Computed values

Task: estimate the optB88-vdW result for Al4C2SSe (space group I-4).
Answer: hole mass (harmonic mean over directions) 0.447 m_e

Q: What does r²SCAN give for BaCu2S2 (space group I4/mmm) (+3.6% shear strain between [001] and [100]) (remark: doubtful: the differences between the cells may be largely numerical noise or rounding; without LO-TO splitting)?
A: The highest zone-center phonon frequency is 298 cm-1.

Q: What does GGA-PBEsol give for CdCrF6 (space group #148) (on the lattice of CdMoF6)?
A: The mean distance to the nearest neighbour is 1.881 Å and the mean distance from the Cr site to its 6 nearest neighbours is 1.830 Å.

Task: estimate the r²SCAN result for SrPd2B2 (space group #70).
Answer: density of states within about 0.2 eV of the Fermi level 0.418 states/eV per atom

Q: What does SCAN give for Sb2S2Se (space group R-3m) (remark: doubtful)?
A: The hole mass (harmonic mean over directions) is 0.767 m_e.

Q: What does r²SCAN+rVV10 give for Tl4SSe (space group C2/m)?
A: The density of states within about 0.2 eV of the Fermi level is 0.061 states/eV per atom.

Task: estimate the r²SCAN result for CaPdO3 (space group #186).
Answer: theoretical band gap 1.85 eV

Q: What does SCAN give for W2MoSe4Te2 (space group #156)?
A: The hole mass (harmonic mean over directions) is 0.690 m_e.

Task: estimate the r²SCAN result for La3CuZrS7 (space group P63) (+2.4% biaxial strain in the (10-10) plane).
Answer: volume 24.5 Å³/atom

Task: estimate the r²SCAN+rVV10 result for B2 cobalt monosilicide (-3% biaxial strain in the (001) plane).
Answer: density of states within about 0.2 eV of the Fermi level 0.429 states/eV per atom, mean Fermi velocity 3.619 10⁵ m/s, spin polarisation near the Fermi level -47.40 %, largest spin moment on one atom 0.720 μB and mean in-plane stress, positive in tension -2.896 GPa

Task: estimate the SOGGA result for Hf4Ag3PdCu4 (space group #65) (remark: doubtful: it includes the strain energy of another functional's geometry).
Answer: formation energy -0.18 eV/atom

Task: estimate the r²SCAN result for MgZn2Cl6 (space group #12) (-2.25% biaxial strain in the (001) plane) (remark: doubtful).
Answer: mean electron effective mass 0.46 m_e

Task: estimate the GGA-PBEsol result for Pb2BeSTe2 (space group #139).
Answer: theoretical band gap 0.65 eV

Task: estimate the HSE result for In7AlSb8 (space group #38) (-2% uniaxial strain along [010]).
Answer: theoretical smallest direct gap 0.472 eV, energy relative to the unstrained cell 2.935 meV/atom and uniaxial stress, positive in tension -1.380 GPa

Q: What does SCAN give for CsIF2 (space group R-3m)?
A: The hole mass (harmonic mean over directions) is 2.110 m_e.

Measurements on WN (P-6m2) find a volume of 10.23 Å³/atom (diffraction).
Task: estimate the GGA-PBEsol result for tungsten mononitride (WN) (space group #186) (started as P63mc).
Answer: volume 10.0 Å³/atom